Calculated properties

Task: estimate the PET-OMat-S (machine-learned potential) result for orthorhombic intermetallic MnCoAlIn in Imma, #74.
Answer: formation energy 0.00 eV per atom

Q: What does DFT-PBE give for Ge3Si in P3m1?
A: The formation energy is 0.04 eV per atom.

Q: What does DFT-PBEsol give for orthorhombic CdSO4 in Cmcm, #63?
A: The formation energy is -1.45 eV per atom.
As measured, CdSO4 (Pmn21) has a formation enthalpy of -933.2 kJ/mol, or -1.612 eV/atom (powder, standard thermochemical table).

Task: estimate the DFT-PBE result for rhombohedral Cd5SSe2Te2 in R3m, #160.
Answer: formation energy -0.53 eV per atom

Q: What does PET-OMat-S+D3(BJ) (machine-learned potential) give for an ultrathin sheet of monoclinic Sb6STe8 in C2/m, #12 (1 layer)?
A: The formation energy is -0.07 eV per atom.

Q: What does DFT (LDA) give for orthorhombic intermetallic BaCaGa8 in Cmmm, #65 (remark: doubtful: it includes the strain energy of another functional's geometry)?
A: The formation energy is -0.40 eV per atom.

Q: What does DFT (LDA) give for orthorhombic Mo2CSi in Pmn21, #31 (remark: doubtful: it includes the strain energy of another functional's geometry)?
A: The formation energy is -0.10 eV per atom.

Task: estimate the DFT-PBE result for monoclinic Si7CGe6 in Cm, #8.
Answer: formation energy 0.14 eV per atom